Simulation summary

Crystal; Symmetry; Case; Functional; Remark; Result; experiment
CdO; Fm-3m; (001) surface, 9.6 Å film; GGA-PBE; -; surface energy 0.5 J/m^2; CdO (Fm-3m): mean surface energy 0.5 J/m² (rough surface enthalpy from heat of dissolution of powder, heat of solution calorimetry)
zinc-blende GaN; F-43m; (110) surface, 9.7 Å film; GGA-PBE; -; surface energy 1.7 J/m^2; -
ordered GaAs0.75P0.25; P-43m; -; HSE06@PBE; -; theoretical band-gap energy 1.6 eV; GaAs0.75P0.25 (alloy, F-43m): band gap 1.72 eV (film, photoluminescence)
ordered W0.5Mo0.5S1.5Te0.5; P3m1; point defect Mo_W^{0}, vs. pure elements, 24 atoms/cell; PET-OMat-S+D3(BJ) (machine-learned potential); -; energy of formation -0.2 eV; -
rock-salt magnesia; -; -; WC; -; "theoretical width of the largest electronic gap close to EF 4.656 eV; theoretical electronic gap between occupied and empty levels 4.656 eV"; band gap 8.0 eV (rock-salt, approximate value)
RuFe2Ni; P4/mmm; (1 1 0) surface plane, 8.4 Å thin film; AM05; -; WF 4.6 eV; -
Ti4C3N; R-3m; (11-20) surface plane, 7.6 Å thin film; GGA-PBE; doubtful: it includes the strain energy of another functional's geometry; surface energy 3.5 J/m^2; -
zinc-blende aluminum arsenide; -; point defect v_Al^{0}, 32-site supercell, μ_As at the As-rich limit; GGA-PBE; -; energy of formation 3.1 eV; -
MgCd4ZnS6; P3m1; point defect Hg_Cd (site 3 of 4), 1 in every 16 substituted; GGA-PBEsol; -; "lattice parameter a 4.047 Å; c lattice constant 19.89 Å; mean dopant-site bond length (CN = 4) 2.530 Å; relative change in volume per atom 0.117 %"; -
ScTaC2; R-3m; (11-20) surface plane, 4.8 Å thin film; DFT-LDA; -; density of states within about 0.2 eV of the Fermi energy 0.487 states/eV per atom; -
ordered Ge0.25Si0.75; C2/m; (1 0 0) surface plane, 18.9 Å layer with hydrogen surface passivation; HSE; -; theoretical band-gap energy 1.4 eV; -
Ga2YInAl2N6; Cm; -; GGA-PBEsol; doubtful: the cell and its end members may not have kept one structure; excess enthalpy over a mechanical mixture of C2/m GaInAlN3 and C2/m GaYAlN3 -1.286 meV atom⁻¹; -
NaTmO2; I41/amd; -; GGA-PBE; -; largest on-site spin moment 1.822 Bohr magnetons; -
Ti4MoAl3; Cm; Nb substituting for Ti (next to 6 Al and 8 Ti), under -3% of biaxial strain in the (100) plane (on the ordered crystal's own axes), 12.5% Nb; RPBE; -; density of states within about 0.4 eV of the Fermi energy 0.887 states/eV per atom; -
YMnSi; P4/nmm; (1 0 0) surface plane, 5.8 Å thin film; GGA-PBEsol; -; "density of states within about 0.2 eV of the Fermi energy 0.929 states/eV per atom; spin polarization near the Fermi level 15.73 %; largest on-site spin moment 2.284 Bohr magnetons"; -
Cs12Bi3Sb; Pm-3m; -; PET-OMAD-S+D3(BJ) (machine-learned potential); doubtful: the cell and its end members may not have kept one structure; excess enthalpy over a mechanical mixture of Fm-3m Cs3Sb and Fm-3m Cs3Bi 0.524 meV atom⁻¹; -
2H-lead(II) iodide; P-3m1; point defect v_Pb^{0}, Pb-rich chemical potentials, 27 atoms per supercell, biaxial ε∥ = -3% in (0001); rev-vdW-DF2; doubtful; energy of formation 3.1 eV; -
ordered AlAs0.5P0.5; P-4m2; -; GGA-PBEsol; -; V/N 22 Å³ per atom; -
α-tantalum hemicarbide; P-3m1; point defect v_Ta^{0}, 27-site supercell, μ_C at the C-rich limit; DFT-LDA; doubtful: it includes the strain energy of another functional's geometry; energy of formation 4.6 eV; -
SrMg2; P6_3/mmc; -; DFT-LDA; -; density of states within about 0.4 eV of the Fermi energy 0.719 states/eV per atom; -
Pd2In3; P-3m1; (0001) surface, 16.9 Å film; GGA-PBE; -; surface energy 0.9 J/m^2; -
Ga2Al2PAs3; P-4m2; Pb substituting for Ga, under +0.5% of biaxial strain in the (001) plane (on the ordered crystal's own axes), 1 in 8; GGA-PBEsol; -; "theoretical width of the largest electronic gap close to EF 0.516 eV; theoretical electronic gap between occupied and empty levels 0.000 eV"; -
MgMnO3 ilmenite; -; point defect Au_Mg, 1 in every 8 substituted; GGA-PBEsol; -; "lattice parameter a 4.949 Å; c lattice constant 13.82 Å; relative change in volume per atom 1.981 %"; -
ScIn3O6; R3; point defect v_In^{0} (site 1 of 3), vs. pure elements, 30 atoms/cell; PET-OMat-S (machine-learned potential); -; energy of formation 8.1 eV; -
fcc cobalt; -; (1 1 0) surface plane, 3.7 Å thin film; GGA-PBE; -; net magnetic moment μ 1.8 μB per atom; -
CsAgO; I4/mmm; point defect Pb_Ag, 25% Pb doping; HSE06@PBE; -; "theoretical width of the largest electronic gap close to EF 1.817 eV; theoretical electronic gap between occupied and empty levels 0.900 eV; total spin moment ms of the cell 1 Bohr magnetons; largest on-site spin moment 0.133 Bohr magnetons"; -
MgAl2; P-3m1; (0001) surface plane, 7.2 Å thin film; DFT-LDA; -; WF 4.0 eV; -
ordered Ta0.25Nb0.75; -; (110)-oriented film, ~12 Å thick; GGA-PBEsol; -; "lattice parameter a 4.629 Å; lattice parameter b 6.547 Å; mean nearest-neighbour (NN) spacing 2.768 Å; z_max − z_min of the atomic positions 9.076 Å"; -
NiFe; Pmmn; (100) surface, 6.3 Å film; r²SCAN; -; "density of states within about 0.2 eV of the Fermi energy 0.812 states/eV per atom; spin polarization near the Fermi level -61.90 %; largest on-site spin moment 3.159 Bohr magnetons"; -
ThRh2; P6_3/mmc; -; r²SCAN; -; V/N 19 Å³ per atom; volume 18.09 Å³/atom (diffraction)
Na3AgF4; Pm-3m; -; GGA-PBEsol; -; excess enthalpy over a mechanical mixture of Fm-3m AgF and Fm-3m NaF 16.16 meV atom⁻¹; -
GaAl5AsP5; Pmm2; neutral Al-on-P antisite (next to 2 Al and 2 Ga), 24-atom cell, from the pure elements; SevenNet-l3i5 (machine-learned potential); -; energy of formation 2.6 eV; -